NbTaO5 in Pm, +0.8% equibiaxial strain in (001) by PET-OMat-S (machine-learned potential) -> average volume per atom 14.4 Å³/atom
Cd2K2STeSe in Cm, -0.75% equibiaxial strain in (001) by PBEsol -> average volume per atom 30.6 Å³/atom
WTl2OF5 in I4mm by PBEsol -> average volume per atom 18.1 Å³/atom
ordered GaAs0.4Sb0.6 in I-4m2, +1.6% strain applied along the [110] axis by HSE06 -> average volume per atom 26.6 Å³/atom
Ag2Cs3I in P4/mmm, -1.5% strain applied along the [100] axis by r2SCAN -> average volume per atom 45.7 Å³/atom
copper disulfide (CuS2) in R-3m by rev-vdW-DF2 -> average volume per atom 16.1 Å³/atom; vs measured: CuS2 (P21): volume = 15.46 Å³/atom (293 K, diffraction)
Ni4Fe in I4/m by PBEsol -> average volume per atom 10.5 Å³/atom
Zn4SnTe5 in R-3m by PBEsol -> average volume per atom 24.1 Å³/atom